Calculated properties

DFT (r2SCAN) run on tetragonal Ba3Ru2O7 [I4/mmm], neutral O vacancy (V_O), O-rich limit finished: ΔE_f = 3.82 eV
DFT (r2SCAN) run on RuSi2 [C2/m], (111) surface finished: γ_surf = 1.75 J m-2
DFT (r2SCAN) run on tetragonal Ir4Be3Zn2 [I4/mmm], (0 0 1)-oriented surface (remark: on (001), next to Zn) finished: r2SCAN activation energy for H2 dissociation from the gas phase = 1.2 eV, r²SCAN transition state energy for dissociative chemisorption of H2 = 1.20 eV, DFT-r2SCAN energy of side-by-side H2 dissociation products = 0.68 eV
r2SCANh run on triclinic TlMg11Se4S8 [P1] finished: calculated energy gap = 0.92 eV
DFT (r2SCAN) run on tetragonal CdZnTe2 [I-42d] finished: bulk modulus B = 45 GPa
DFT (r2SCAN) run on orthorhombic FeNi2 [Immm] finished: net magnetization = 1.40 Bohr magnetons per atom [lab value: FeNi2 (alloy, Fm-3m): saturation moment per atom = 1.444 μB (2 K, SQUID)]
r2SCAN+rVV10 run on cubic Pt7Te [Fm-3m], (1 0 0)-oriented surface finished: γ_surf = 1.00 J m-2
an estimate of Ce³⁺'s light (r2SCAN+U ΔSCF and a learned potential's force constants) run on cubic Ba4Sr5B6N12 [P-43m] finished: estimated Stokes shift of the Ce³⁺ emission = 0.23 eV, estimated spectral width of each of the two luminescence bands of trivalent cerium at room temperature = 203 meV
DFT (r2SCAN) run on rhombohedral SrLa7Zr6N14 [R-3], (2-1-13)-oriented surface finished: γ_surf = 1.06 J m-2
DFT (r2SCAN) run on tetragonal ZrHg2 [P4/mmm], (1 1 1)-oriented surface finished: work function Φ = 3.58 eV
hybrid DFT (HSE06) run on rhombohedral Ac4O3(O2)3 [R3c], without spin polarization finished: heat of formation = -2.49 eV atom⁻¹
DFT (r2SCAN) run on orthorhombic YNiB4 [Pbam] finished: net magnetization = 0.00 Bohr magnetons per atom